DFT results

MACE-MPA-0 (machine-learned potential) run on tetragonal WTa₂C₂Si [I4mm] finished: polycrystalline shear modulus in the Voigt-Reuss-Hill approximation = 56.76 GPa, VRH Young's modulus = 158.6 GPa, single-crystal elastic constant C11 = 436.6 GPa, single-crystal elastic constant C12 = 253.9 GPa, single-crystal elastic constant C13 = 149.6 GPa, single-crystal elastic constant C33 = 360.1 GPa
DFT (PBEsol) run on monoclinic Hg₂MgSe₂Te [Cm] finished: polycrystalline shear modulus in the Voigt-Reuss-Hill approximation = 13.69 GPa, VRH Young's modulus = 37.31 GPa, ν (Hill average) = 0.363, polycrystalline longitudinal sound velocity = 3.103 km/s, polycrystalline transverse sound velocity = 1.439 km/s, θD from the mean sound velocity = 155.7 K
DFT (PBEsol) run on monoclinic NbTaAsP [Pc] finished: polycrystalline shear modulus in the Voigt-Reuss-Hill approximation = 110.1 GPa, VRH Young's modulus = 278.4 GPa, ν (Hill average) = 0.264, polycrystalline longitudinal sound velocity = 5.958 km/s, polycrystalline transverse sound velocity = 3.373 km/s, θD from the mean sound velocity = 440.6 K
rigid-ion Morse (force field) run on orthorhombic magnesium titanium oxide (MgTiO₃) [Cmc2₁] finished: polycrystalline shear modulus in the Voigt-Reuss-Hill approximation = 95.92 GPa, VRH Young's modulus = 244.3 GPa, ν (Hill average) = 0.274, polycrystalline longitudinal sound velocity = 8.975 km/s, polycrystalline transverse sound velocity = 5.012 km/s, θD from the mean sound velocity = 759.8 K; vs experimental value: MgTiO3 (R-3): Debye temperature 687 K (from elastic constants, from the density and sound velocities measured by Liebermann); MgTiO3 (ilmenite structure, R-3): longitudinal speed of sound 8.38 km/s (polycrystal), transverse speed of sound 4.49 km/s (polycrystal)
PET-MAD-S 1.6 (machine-learned potential) run on trigonal Al₂In₂NSb₃ [P3m1] finished: polycrystalline shear modulus in the Voigt-Reuss-Hill approximation = 21.37 GPa, VRH Young's modulus = 56.81 GPa, single-crystal elastic constant C11 = 79.12 GPa, single-crystal elastic constant C12 = 44.73 GPa, single-crystal elastic constant C13 = 35.11 GPa, single-crystal elastic constant C33 = 114.4 GPa
SevenNet-0 (machine-learned potential) run on CrRh2 [Cmcm] (remark: doubtful: it relaxed to a cell whose proportions differ from the given one's by over 8%) finished: polycrystalline shear modulus in the Voigt-Reuss-Hill approximation = 28.13 GPa, VRH Young's modulus = 81.13 GPa, ν (Hill average) = 0.442, polycrystalline longitudinal sound velocity = 5.057 km/s, polycrystalline transverse sound velocity = 1.627 km/s, θD from the mean sound velocity = 232.0 K
rVV10 run on monoclinic PoSe₂ [C2/m] finished: polycrystalline shear modulus in the Voigt-Reuss-Hill approximation = 18.64 GPa, VRH Young's modulus = 47.46 GPa, ν (Hill average) = 0.273
PET-OMAD-S (machine-learned potential) run on trigonal InAl₅As₃Bi₃ [P3m1] finished: polycrystalline shear modulus in the Voigt-Reuss-Hill approximation = 24.37 GPa, VRH Young's modulus = 62.83 GPa, single-crystal elastic constant C11 = 84.04 GPa, single-crystal elastic constant C12 = 32.61 GPa, single-crystal elastic constant C13 = 29.33 GPa, single-crystal elastic constant C33 = 96.70 GPa
EAM (force field) run on tetragonal NiAgCu₂ intermetallic [I4̄m2] finished: polycrystalline shear modulus in the Voigt-Reuss-Hill approximation = 20.09 GPa, VRH Young's modulus = 56.87 GPa, single-crystal elastic constant C11 = 119.8 GPa, single-crystal elastic constant C12 = 110.1 GPa, single-crystal elastic constant C13 = 105.7 GPa, single-crystal elastic constant C33 = 123.2 GPa
PET-OMat-S (machine-learned potential) run on rhombohedral zirconium platinum nickel germanide (Zr₄Pt₃NiGe₄) [R3m] finished: polycrystalline shear modulus in the Voigt-Reuss-Hill approximation = 61.87 GPa, VRH Young's modulus = 162.1 GPa, single-crystal elastic constant C11 = 227.3 GPa, single-crystal elastic constant C12 = 103.5 GPa, single-crystal elastic constant C13 = 94.15 GPa, single-crystal elastic constant C33 = 239.1 GPa
PET-OMat-S (machine-learned potential) run on hexagonal tantalum tungsten niobium phosphide (TaW₂NbP₄) [P6̄m2] finished: polycrystalline shear modulus in the Voigt-Reuss-Hill approximation = 134.1 GPa, VRH Young's modulus = 330.8 GPa, single-crystal elastic constant C11 = 312.7 GPa, single-crystal elastic constant C12 = 114.8 GPa, single-crystal elastic constant C13 = 144.6 GPa, single-crystal elastic constant C33 = 473.8 GPa
PET-OMat-S (machine-learned potential) run on TlAlNAs [R3m] finished: polycrystalline shear modulus in the Voigt-Reuss-Hill approximation = 15.43 GPa, VRH Young's modulus = 42.71 GPa, single-crystal elastic constant C11 = 96.97 GPa, single-crystal elastic constant C12 = 58.24 GPa, single-crystal elastic constant C13 = 35.39 GPa, single-crystal elastic constant C33 = 100.7 GPa
PET-OMat-S (machine-learned potential) run on monoclinic Hg₃MgSeTe₂S [Pm] finished: polycrystalline shear modulus in the Voigt-Reuss-Hill approximation = 13.14 GPa, VRH Young's modulus = 35.24 GPa, ν (Hill average) = 0.341, polycrystalline longitudinal sound velocity = 2.910 km/s, polycrystalline transverse sound velocity = 1.429 km/s, θD from the mean sound velocity = 150.4 K
CAM-B3LYP run on monoclinic Zn₃Mg₂SSe₄ [Cm] finished: polycrystalline shear modulus in the Voigt-Reuss-Hill approximation = 27.51 GPa, VRH Young's modulus = 71.70 GPa, ν (Hill average) = 0.303, polycrystalline longitudinal sound velocity = 4.840 km/s, polycrystalline transverse sound velocity = 2.572 km/s, θD from the mean sound velocity = 298.0 K
DFT (PBEsol) run on cinnabar HgTe finished: polycrystalline shear modulus in the Voigt-Reuss-Hill approximation = 14.76 GPa, VRH Young's modulus = 38.34 GPa, single-crystal elastic constant C11 = 47.92 GPa, single-crystal elastic constant C12 = 16.64 GPa, single-crystal elastic constant C13 = 26.03 GPa; vs experimental value: HgTe (F-43m): shear modulus 14.7 GPa, Young's modulus 39.4 GPa (290 K, Hill average from single-crystal stiffnesses)
EAM (force field) run on CoAl3 [P4/mmm] finished: polycrystalline shear modulus in the Voigt-Reuss-Hill approximation = 37.84 GPa, VRH Young's modulus = 99.15 GPa, single-crystal elastic constant C11 = 152.0 GPa, single-crystal elastic constant C12 = 53.91 GPa, single-crystal elastic constant C13 = 69.55 GPa, single-crystal elastic constant C33 = 101.9 GPa
PET-MAD-S 1.6 (machine-learned potential) run on cubic Zn₄Te₃Se [P4̄3m] finished: polycrystalline shear modulus in the Voigt-Reuss-Hill approximation = 24.94 GPa, VRH Young's modulus = 64.04 GPa, highest Γ-point phonon frequency of the simulation cell = 189.1 cm^-1, mixing enthalpy with respect to F4̄3m ZnTe and F4̄3m ZnSe = 15.32 meV/atom, ν (Hill average) = 0.284, polycrystalline longitudinal sound velocity = 3.856 km/s
PET-OMat-S (machine-learned potential) run on triclinic SnCdCuAgSeS₃ [P1] finished: polycrystalline shear modulus in the Voigt-Reuss-Hill approximation = 18.54 GPa, VRH Young's modulus = 49.91 GPa, highest Γ-point phonon frequency of the simulation cell = 293.9 cm^-1, mixing enthalpy with respect to I4̄ AgCuCdSnSe₄ and I4̄ AgCuCdSnS₄ = 1.826 meV/atom, ν (Hill average) = 0.346, polycrystalline longitudinal sound velocity = 3.987 km/s
SevenNet-l3i5 (machine-learned potential) run on tetragonal Sc₃AgAs₂Se₂ [P4̄m2] finished: polycrystalline shear modulus in the Voigt-Reuss-Hill approximation = 8.16 GPa, VRH Young's modulus = 23.05 GPa, single-crystal elastic constant C11 = 59.01 GPa, single-crystal elastic constant C12 = 33.41 GPa, single-crystal elastic constant C13 = 40.00 GPa, single-crystal elastic constant C33 = 50.02 GPa
DFT (PBEsol) run on trigonal Sn₂K₂PSb [P3m1] finished: polycrystalline shear modulus in the Voigt-Reuss-Hill approximation = 15.96 GPa, VRH Young's modulus = 39.87 GPa, single-crystal elastic constant C11 = 53.04 GPa, single-crystal elastic constant C12 = 17.01 GPa, single-crystal elastic constant C13 = 15.91 GPa
MACE-MPA-0 (machine-learned potential) run on rhombohedral magnesium cadmium oxide (Mg₃CdO₄) [R3̄m] finished: polycrystalline shear modulus in the Voigt-Reuss-Hill approximation = 82.78 GPa, VRH Young's modulus = 208.2 GPa, single-crystal elastic constant C11 = 262.2 GPa, single-crystal elastic constant C12 = 84.39 GPa, single-crystal elastic constant C13 = 77.68 GPa, single-crystal elastic constant C33 = 286.3 GPa
MACE-MPA-0 (machine-learned potential) run on RuRh2Pt [P4/mmm] finished: polycrystalline shear modulus in the Voigt-Reuss-Hill approximation = 141.5 GPa, VRH Young's modulus = 365.3 GPa, single-crystal elastic constant C11 = 521.7 GPa, single-crystal elastic constant C12 = 141.8 GPa, single-crystal elastic constant C13 = 219.1 GPa, single-crystal elastic constant C33 = 420.3 GPa
DFT (PBEsol) run on orthorhombic Ba₄SbCl₅ [Immm] finished: polycrystalline shear modulus in the Voigt-Reuss-Hill approximation = 11.88 GPa, VRH Young's modulus = 31.04 GPa, ν (Hill average) = 0.306, polycrystalline longitudinal sound velocity = 3.321 km/s, polycrystalline transverse sound velocity = 1.756 km/s
MACE-MPA-0 (machine-learned potential) run on NiCu2Al [I4/mmm] finished: polycrystalline shear modulus in the Voigt-Reuss-Hill approximation = 48.49 GPa, VRH Young's modulus = 130.5 GPa, single-crystal elastic constant C11 = 169.8 GPa, single-crystal elastic constant C12 = 152.8 GPa, single-crystal elastic constant C13 = 112.0 GPa, single-crystal elastic constant C33 = 179.8 GPa